Calculated properties

[PBE0] orthorhombic PrScO3: enthalpy of formation = -3.6 eV/atom
[vdW-DF-cx] GdAgGe (P-62m): enthalpy of formation = -0.7 eV/atom
[revPBE] 1T-TiS2 (remark: it relaxed far from the starting structure): theoretical E_gap = 0.2 eV [observed: band gap = 0.3 eV (give or take 0.1, an indirect gap, at an unstated temperature, by angle-resolved photoemission, on a nearly stoichiometric sample)]
[r²SCANh] CaFeSi2O6 hedenbergite: theoretical E_gap = 2.6 eV
[r²SCAN+rVV10] FeSi-type OsSi: theoretical E_gap = 0.6 eV [observed: band gap = 0.34 eV (direct)]
[MS2] ottemannite Sn2S3: a = 9.041 Å, lattice constant b = 3.793 Å, unit-cell parameter c = 14.122 Å [observed: a = 8.864, b = 3.747, c = 14.02 Å (diffraction, on the paper's own axes)]
[rev-vdW-DF2] CaAl4O7 (C2/c): a = 12.877 Å, lattice constant b = 8.920 Å, unit-cell parameter c = 5.471 Å, β = 106.08 degrees [observed: a = 12.886, b = 8.883, c = 5.442 Å (295 K, powder X-ray diffraction, on the paper's own axes)]
[r²SCAN+rVV10] cubic Laves phase GdAl2: polycrystalline shear modulus G = 70.0 GPa, E_iso = 164 GPa, polycrystalline Poisson's ratio ν = 0.171, C11 = 181 GPa, C12 = 34.4 GPa, C13 = 34.4 GPa [observed: C11 = 161 GPa, C12 = 34.92 GPa (4 K, measured elastic constants)]
[PBE+D3] orthorhombic GeSe (remark: D3 may have made this false): static dielectric constant κ = 27
[BEEF-vdW] Hf2SnC MAX phase: C33 = 246 GPa, C44 = 97.9 GPa, C66 = 89.6 GPa
[AM05] Ag3CuS2 (I41/amd): average volume per atom = 17 Å^3/atom [observed: volume = 18.41 Å³/atom (diffraction)]
[vdW-DF2] CdSb (Pbca): C33 = 45.9 GPa, C44 = 11.9 GPa, C66 = 13.4 GPa
[MS2] MnPd (Pm-3m): enthalpy of formation = -0.5 eV/atom
[LDA] rocksalt RbI (Fm-3m) (remark: without LO-TO splitting): ω_max(Γ) = 85 cm-1 [observed: RbI (Fm-3m): highest zone-centre phonon = 76 cm⁻¹ (film, far-infrared transmission)]
[HSE06+D3] Co2VGa (Fm-3m): net magnetic moment μ = 0.5 Bohr magnetons per atom [observed: saturation moment per atom = 0.48 μB]
[AM05] LuAu2 (I4/mmm): enthalpy of formation = -0.8 eV/atom